First-principles data

We ran r2SCAN on HfSiC2 [P3m1] and found that its calculated largest energy gap near the Fermi level is 1.239 eV and its calculated E_LUMO − E_HOMO is 1.239 eV.

When a Va_Te⁰ center (site 2 of 4) in HfGeTe4 [No. 36] (36-site supercell) is calculated with PBE, the calculated largest energy gap near the Fermi level is 0.430 eV and the calculated E_LUMO − E_HOMO is 0.430 eV. Measurements on undoped HfGeTe4 (Cmc21) find an optical gap of 0.6 eV (assuming an indirect gap, at room temperature, from a Tauc plot of absorption).